First-principles data

Within PBE, the magnesium scandium aluminum oxide MgScAlO4 [#160] (under biaxial strain of +0.5% in the (0001) plane) (remark: without LO-TO splitting) is found to have a highest-frequency Γ mode without LO–TO splitting of 704 cm-1. When unstrained MgScAlO4 (alloy, R-3m) is measured, the highest zone-centre phonon is 840 cm⁻¹ (polarised Raman scattering). BaCu2S2 [I4/mmm] was studied in PBE0, where its computed band-gap energy equals 2.14 eV. Experiment gives BaCu2S2 (phase not stated) a band gap of 2.3 eV. Within WC, the molybdenum cobalt silicide MoCoSi [#216] is found to have a volume per atom of 13.9 Å³ per atom. Within MACE-MPA-0 (machine-learned potential), the lanthanum scandium aluminum oxide La2ScAl3O9 [#65] (at p = 3 GPa) is found to have a volume per atom of 10.5 Å³ per atom. SiSn [#119] was studied in LDA, where its volume per atom equals 21.0 Å³ per atom. L12 yttrium trialuminide was studied in PBEsol, where its DOS within ~0.2 eV of EF equals 0.317 states/eV per atom and its average electron speed at the Fermi level equals 7.772 10⁵ m/s. Na3Eu3GeAs4 [P63mc] was studied in PBE+U, where its E_f equals -0.74 eV per atom. AlB3N4 [#44] was studied in PET-MAD-S 1.6+D3(BJ) (machine-learned potential), where its volume per atom equals 9.8 Å³ per atom. SrRu2ZrO6 [Fm-3m] was studied in PBEsol, where its density equals 6.838 g cm⁻³, its average nearest-neighbor distance ⟨dNN⟩ equals 2.095 Å, its lattice parameter along the a axis equals 7.738 Å and its average distance from the Zr site to its 12 nearest neighbors equals 2.736 Å. Within PW91, intermetallic LuIn3 [#221] is found to have an average electron speed at the Fermi level of 7.895 10⁵ m/s. Within PBE, intermetallic Ta3W2Ru5 [#10] is found to have a lattice parameter along the a axis of 6.967 Å, a unit-cell parameter b of 3.001 Å, a lattice parameter c of 7.547 Å, a density of 15.04 g cm⁻³, an average nearest-neighbor distance ⟨dNN⟩ of 2.640 Å and a β angle of the conventional unit cell of 97.85 deg. Within HSEsol, the lithium tantalum niobium oxide Li2TaNbO6 [#148] is found to have a computed band-gap energy of 4.16 eV. SmCo2Sn4 [Cmcm] was studied in PBE, where its lattice parameter along the a axis equals 16.10 Å, its unit-cell parameter b equals 6.201 Å and its lattice parameter c equals 5.819 Å. Within PBEsol, Pb2CuIn [P4/mmm] is found to have an elastic-constant Debye temperature TD of 112.6 K. NaGaSeTe [#160] (cell parameters taken from InGaSeTe) was studied in PBE+D3(BJ), where its DOS within ~0.2 eV of EF equals 0.970 states/eV per atom and its average electron speed at the Fermi level equals 2.753 10⁵ m/s. intermetallic CoAgCuPd [#156] (under biaxial strain of +2.4% in the (0001) plane) was studied in PBEsol, where its DOS within ~0.4 eV of EF equals 0.833 states/eV per atom, its DOS spin polarization near EF equals -60.01 %, its highest spin moment of any atom equals 1.842 μ_B and its half-trace of the in-plane stress tensor (compression negative) equals 4.545 GPa. Ga3AlAs3Sb [Pmm2] was studied in LDA, where its lattice parameter along the a axis equals 4.053 Å, its unit-cell parameter b equals 4.054 Å, its lattice parameter c equals 11.43 Å, its density equals 5.152 g cm⁻³ and its average nearest-neighbor distance ⟨dNN⟩ equals 2.463 Å. Within HSE06, h-ScN [P63/mmc] is found to have a computed band-gap energy of 1.45 eV. When ScN (Fm-3m) is measured, the band gap is 0.9 eV. Within PBEsol, the silver lithium manganese sulfide AgLiMnS2 [#119] (remark: not the ground state) is found to have a total magnetic moment per atom of 0.93 μB/atom. Within PBEsol, PbZn3Se2Te2 [#8] (under biaxial strain of -2.4% in the (010) plane) is found to have a computed minimum direct band gap of 1.196 eV. Within PET-OMAD-S (machine-learned potential), Ga3Al2BN6 [Cm] is found to have a volume per atom of 10.1 Å³ per atom. Within PET-MAD-S 1.6 (machine-learned potential), beta-lanthanum is found to have a stiffness matrix element C11 of 26.05 GPa, a stiffness matrix element C12 of 39.33 GPa and a stiffness matrix element C44 of 9.09 GPa. In the lab, it shows a C11 of 34.5 GPa (fcc, single crystal, 298 K, metastable fcc phase), a C12 of 20.4 GPa (fcc, single crystal, 298 K, metastable fcc phase) and a C44 of 18 GPa (fcc, single crystal, 298 K, metastable fcc phase). 51R-silicon carbide was studied in PBE, where its volume per atom equals 10.5 Å³ per atom. Experiment gives SiC (R3m) a volume of 10.34 Å³/atom (51-layer polytype, diffraction). Within MACE-MPA-0 (machine-learned potential), In3PSb2 [#63] (remark: doubtful: the cells may differ in a second way, such as a distortion that only some of them made, so their differences needn't come from the stated change) is found to have a volume per atom of 26.4 Å³ per atom.